compound	space group	case	theory	remark	result	measured
Ge4Si3C	P3m1, #156	-	MS2	-	formation enthalpy 0.36 eV/atom	-
In3NAs2	P3m1, #156	-3% uniaxial strain along [0001]	GGA-PBEsol	-	atomic volume 23.3 A^3/atom	-
RhNa2O2F	P-3m1, #164	-	GGA-PBEsol	-	Hill-averaged shear modulus GH 58.41 GPa; Young's modulus E in the Hill approximation 146.6 GPa; elastic stiffness c11 216.7 GPa; elastic stiffness c12 66.50 GPa; elastic stiffness c13 54.58 GPa	-
ordered Zr3In0.5Ga0.5	Pm-3, #200	-	GGA-PBEsol	-	average DOS within approximately ±0.2 eV of the Fermi level 1.159 states/eV per atom; Hill-averaged shear modulus GH 53.57 GPa; Young's modulus E in the Hill approximation 137.8 GPa; elastic stiffness c11 201.9 GPa; elastic stiffness c12 59.73 GPa; elastic stiffness c44 44.28 GPa	-
PbScO2F	P21/m	-	DFT-LDA	doubtful: it includes the strain energy of another functional's geometry	formation enthalpy -2.97 eV/atom	-
In2Al4P3Sb3	P3m1	-	TPSS	-	calculated E_gap 0.52 eV	-
CaSr2Se3	P-3m1, #164	-	DD-RSH-CAM	-	calculated lowest direct bandgap 4.300 eV	-
NiAlP	P-6m2, #187	-	GGA-PBEsol	-	formation enthalpy -0.36 eV/atom	-
ZnCdMg2Te4	P-42m, #111	-	r²SCAN+D3(BJ)-ATM	-	lowest optical phonon frequency at Γ (imaginary shown as negative) 43.03 cm-1; ε∞ (isotropic average) 6.168; zero-frequency electronic refractive index (directional average) 2.484; birefringence (ne − no) -0.029	-
Fe2ErSi2	I4/mmm, #139	+2% biaxial strain in the (001) plane, other dimensions held	PBEsol+DMFT	-	maximum long-time d-shell magnetic moment in the paramagnetic phase 0.382 μ_B; largest unscreened (instantaneous) d-shell local moment 1.724 μ_B; quasiparticle mass renormalization 1.436	-
In2AgNb	P4/mmm, #123	-	MACE-MPA-0 (machine-learned potential)	-	formation enthalpy 0.06 eV/atom	-
Mg2SeTe	R3m	-	r2SCAN meta-GGA	-	formation enthalpy -1.24 eV/atom	-
CsSbCl6	R-3, #148	+1.2% biaxial strain in the (0001) plane	mBEEF	-	strain energy per atom 0.265 meV/atom; average in-plane stress (tensile positive) 0.261 GPa	-
Hf2B	R-3m, #166	-	PET-OMAD-S (machine-learned potential)	without LO-TO splitting	ω_max(Γ) 768 cm-1	-
NaC	Immm, #71	-	HSE06 hybrid DFT	-	calculated lowest direct bandgap 4.839 eV	-
Sn2ZnMgAs4	Pc, #7	on the lattice of MgZnGe2As4	M06-SX	-	calculated E_gap 1.62 eV	-
Sn6SiO8	F-43m	at 10 GPa	MACE-MPA-0 (machine-learned potential)	without LO-TO splitting	ω_max(Γ) 866 cm-1	-
cubic perovskite FeSrO3	Pm-3m, #221	-	MS-B86bl	-	average DOS within approximately ±0.2 eV of the Fermi level 0.207 states/eV per atom; spin polarization near EF -17.52 %; highest spin magnetic moment among all atomic sites 3.104 μ_B	ordered moment = 2.7 μB (perovskite, for Fe, 77 K, helical spin structure)
Li2PdAl	F-43m	on the lattice of Li2AgAl	optPBE-vdW	-	average DOS within approximately ±0.2 eV of the Fermi level 0.408 states/eV per atom; mean Fermi speed 7.950 10⁵ m/s; free-carrier plasma energy averaged over all directions 6.865 eV; ρ × λ (directional average) 9.049 10⁻¹⁶ Ω m²	-
AlCu2Ti	Fm-3m, #225	+1% biaxial strain in the (110) plane	r2SCAN meta-GGA	-	average DOS within approximately ±0.2 eV of the Fermi level 0.404 states/eV per atom; mean Fermi speed 5.258 10⁵ m/s; strain energy per atom 2.381 meV/atom; average in-plane stress (tensile positive) 2.822 GPa	-
A15 SnTa3	-	-	r²SCAN+D3(BJ)+SOC	-	atomic volume 18.3 A^3/atom	volume = 18.36 Å³/atom (diffraction)
Cd5SeTe4	I-4	-	GGA-PBEsol	-	electron effective mass 0.05 mₑ	-
Fe3Si	Fm-3m, #225	-3.6% uniaxial strain along [110], other dimensions held	GGA-PBEsol	-	lowest optical phonon frequency at Γ (imaginary shown as negative) 273.4 cm-1	-
MgK2GeSeS3	Cm, #8	-	vdW-DF2	doubtful	mh* (harmonic average over directions) 1.031 mₑ	-